{"compound": "AgCu2AuSn2", "space_group": "I4mm", "method": "LAK", "electronic DOS in a window of about ±0.2 eV centered on the Fermi energy [states/eV per atom]": 0.298}
{"compound": "silicon carbide (SiC)", "space_group": "Imm2", "method": "DFT (PBE)", "remark": "without LO-TO splitting", "highest phonon wavenumber at q = 0 (without LO–TO splitting) [cm-1]": 886, "lab value": "SiC (3-layer polytype, F-43m): highest zone-centre phonon = 795 cm⁻¹ (Raman)"}
{"compound": "Ga2AlPAs2", "space_group": "I-4m2", "system": "-3.6% biaxial strain in the (100) plane", "method": "r2SCAN+D3(BJ)", "direction-averaged hole mass mh (harmonic mean) [m0]": 0.232, "energy difference ΔE with respect to the unstrained lattice [meV atom⁻¹]": 32.45, "mean in-plane stress σ∥ (positive = tensile) [GPa]": -6.735}
{"compound": "gamma-magnesium hydride", "method": "SevenNet-l3i5 (machine-learned potential)", "mean atomic volume [Å³ per atom]": 10.0, "lab value": "MgH2 (P42/mnm): volume = 10.27 Å³/atom (diffraction)"}